Calculated properties

CsCoSi3O8 (C2) by r2SCAN => total magnetic moment per atom 0.00 Bohr magnetons per atom
SnMn2NiO6 (#146) by MS2 => total magnetic moment per atom 0.60 Bohr magnetons per atom
FeSbO4 (#22), +2.4% biaxial strain in the (100) plane by PBE => total magnetic moment per atom 0.00 Bohr magnetons per atom
Ru2GdGe2 (#139) by r2SCAN+rVV10 => total magnetic moment per atom 1.44 Bohr magnetons per atom; vs measured: saturation moment per atom = 1.4 μB (in a saturating field, 2 K, vibrating-sample magnetometry)